DFT results

Q: What does optB86b-vdW+U give for C<sub>14</sub>H<sub>24</sub>N<sub>2</sub>NiO<sub>15</sub>P<sub>4</sub> (space group C2/c)?
A: The total magnetic moment per atom is 0.03 μB/atom.

Task: estimate the vdW-DF-cx result for Fe4Co3PtB4 (space group Amm2).
Answer: total magnetic moment per atom 0.89 μB/atom

Task: estimate the DFT-PBEsol result for TaWCo<sub>3</sub>Cu (space group R3m).
Answer: total magnetic moment per atom 0.06 μB/atom

Task: estimate the LDA (VWN) result for MnAu<sub>5</sub>Al (space group P4/mmm).
Answer: total magnetic moment per atom 0.00 μB/atom

Task: estimate the AM05 result for Fe<sub>4</sub>Co<sub>8</sub>In<sub>3</sub>Ga (space group Pm-3m).
Answer: total magnetic moment per atom 1.26 μB/atom

Q: What does DFT-r2SCAN give for IrCo<sub>4</sub>Ag (space group P3m1)?
A: The total magnetic moment per atom is 1.30 μB/atom.

Task: estimate the DFT-HSE06 result for Ni4Cu3 (space group I4/mmm).
Answer: total magnetic moment per atom 0.44 μB/atom

Task: estimate the SCAN+rVV10 result for Fe<sub>5</sub>Co<sub>3</sub> (space group I4/mmm).
Answer: total magnetic moment per atom 2.37 μB/atom

Q: What does DFT (LDA) give for L12 VPd<sub>3</sub> (spin-parallel state)?
A: The total magnetic moment per atom is 0.30 μB/atom.

Q: What does OFR2 give for MgSrCaFeO<sub>6</sub> (space group F-43m)?
A: The total magnetic moment per atom is 0.40 μB/atom.

Task: estimate the DFT-r2SCAN result for Rb<sub>4</sub>NiMn<sub>2</sub>O<sub>6</sub> (space group C2/m).
Answer: total magnetic moment per atom 0.00 μB/atom

Q: What does TPSS give for Ta3Cr3C2N4 (space group P3m1)?
A: The total magnetic moment per atom is 0.56 μB/atom.

Task: estimate the DFT-HSE06 result for TaNbVO6 (space group Cm) (spins 120° spiral).
Answer: total magnetic moment per atom 0.00 μB/atom

Q: What does DFT-r2SCAN give for MnFe<sub>3</sub>Si<sub>4</sub> (space group R3) ((0001) biaxial strain, ε = -1.6%)?
A: The total magnetic moment per atom is 0.63 μB/atom.

Q: What does DFT-r2SCAN give for Cu4O3 (space group I41/amd) (+0.75% uniaxial strain along [100])?
A: The total magnetic moment per atom is 0.28 μB/atom.

In the lab, unstrained FeSi (phase not stated) shows a saturation moment per atom of 0.1 μB (5 K, disordered alloy, per Fe atom, magnetisation measurements).
Task: estimate the vdW-DF2 result for FeSi (space group P2<sub>1</sub>/c) (+0.8% axial strain in the [100] direction).
Answer: total magnetic moment per atom 0.42 μB/atom

Task: estimate the DFT (LDA) result for NiO (space group Fm-3m) (+0.8% biaxial strain in the (001) plane) (remark: not the ground state).
Answer: total magnetic moment per atom 0.00 μB/atom

Task: estimate the revTPSS result for MoCoSi (space group F-43m).
Answer: total magnetic moment per atom 0.25 μB/atom

Task: estimate the WC result for Hf3FeRh2 (space group P4/mmm) (remark: doubtful).
Answer: total magnetic moment per atom 0.13 μB/atom

Task: estimate the DFT-r2SCAN result for PtNi7 (space group P-6m2).
Answer: total magnetic moment per atom 0.67 μB/atom

Q: What does DFT-PBEsol give for Ce<sub>2</sub>Cu<sub>2</sub>O<sub>2</sub>TeS (space group Imma)?
A: The total magnetic moment per atom is 0.25 μB/atom.

Q: What does vdW-DF2 give for AlB2-type CrB<sub>2</sub> (space group P6/mmm) ((0001) biaxial strain, ε = -1%)?
A: The total magnetic moment per atom is 0.32 μB/atom.

Task: estimate the DFT-r2SCAN result for Mn3FePt2 (space group P4/mmm) (on the lattice of Mn3FeNi2) (remark: doubtful: the run may have ended in a false, metastable or unconverged electronic or spin state).
Answer: total magnetic moment per atom 1.40 μB/atom

Q: What does MS1 give for Gd4MnFe3Si4 (space group I-42m) (remark: doubtful)?
A: The total magnetic moment per atom is 2.68 μB/atom.

Q: What does DFT-PBEsol give for BaMnOsO<sub>6</sub> (space group P-31c)?
A: The total magnetic moment per atom is 0.33 μB/atom.

Q: What does rVV10 give for Co<sub>3</sub>Pt<sub>4</sub>Cu<sub>5</sub> (space group P3m1) (cell parameters taken from Co<sub>3</sub>Ag<sub>4</sub>Cu<sub>5</sub>)?
A: The total magnetic moment per atom is 0.47 μB/atom.

Task: estimate the HISS result for H4MnBi3NS6 (space group R3).
Answer: total magnetic moment per atom 0.33 μB/atom

Q: What does DFT-HSE06 give for Fe<sub>2</sub>Sb<sub>3</sub> (space group R-3c) ((0001) biaxial strain, ε = -1.5%)?
A: The total magnetic moment per atom is 1.05 μB/atom.

Task: estimate the BEEF-vdW result for NpAsTe (space group P4/nmm).
Answer: total magnetic moment per atom 1.21 μB/atom

In experiments on MnCoGe (P63/mmc), the net moment is 0.927 μB/atom.
Q: What does DFT-r2SCAN give for MnCoGe (space group P6<sub>3</sub>/mmc)?
A: The total magnetic moment per atom is 1.45 μB/atom.

Task: estimate the DFT-r2SCAN result for VMoF<sub>6</sub> (space group I4/mmm).
Answer: total magnetic moment per atom 0.05 μB/atom

Q: What does DFT-HSE06 give for Cs2CrBr6 (space group Fm-3m) (+3% uniaxial strain along [110], other dimensions held)?
A: The total magnetic moment per atom is 0.23 μB/atom.